First-principles data

Calculations on hexagonal TaInSe<sub>2</sub> (tantalum indium selenide) (P-6m2) with LDA yield a calculated electronic band gap of 0.00 eV.
With PET-OMat-S (machine-learned potential), we obtain for monoclinic In<sub>2</sub>GaAl<sub>3</sub>N<sub>6</sub> (indium gallium aluminum nitride) (Cm) a lowest ω<sub>opt</sub>(Γ) (< 0 if imaginary) of 95.68 cm-1.
With revPBE, we obtain for rhombohedral PbZnSeTe (R3m) (remark: doubtful: it relaxed to a cell whose proportions differ from the given one's by over 8%) an atomic volume of 33.6 A^3/atom.
With LDA, we obtain for cubic ordered Si<sub>0.125</sub>Ge<sub>0.875</sub> (P-43m) an atomic volume of 22.2 A^3/atom.
With PBE, we obtain for monoclinic PtCoGeSi (P2<sub>1</sub>/m) a density of states within about 0.2 eV of the Fermi energy of 0.226 states/eV per atom.
With PBEsol, we obtain for cubic Ba<sub>2</sub>ZrRuO<sub>6</sub> (barium zirconium ruthenium oxide) (Fm-3m) (-3% biaxial strain in the (001) plane) a magnetic moment per atom of 0.20 Bohr magnetons per atom.
With SevenNet-l3i5 (machine-learned potential), we obtain for hcp copper (P6<sub>3</sub>/mmc) an atomic volume of 11.8 A^3/atom. When Cu (Fm-3m) is measured, the volume is 11.81 Å³/atom (diffraction).
Calculations on trigonal Pb<sub>2</sub>PH (P3m1) with PBEsol yield an atomic volume of 22.7 A^3/atom.
Calculations on rhombohedral TiCrO<sub>3</sub> (titanium chromium oxide) (R3c) with PBEsol yield a calculated electronic band gap of 0.00 eV.
Calculations on TiGeS3Se (P3m1, #156) with LDA yield a calculated electronic band gap of 0.00 eV.
With rev-vdW-DF2, we obtain for trigonal ordered ZrS<sub>0.5</sub>Se<sub>1.5</sub> (P3m1) an E<sub>form</sub> of -1.50 eV per atom.
With Stillinger-Weber (force field), we obtain for hexagonal zinc telluride (ZnTe) (P6<sub>3</sub>mc) a lowest ω<sub>opt</sub>(Γ) (< 0 if imaginary) of 39.85 cm-1.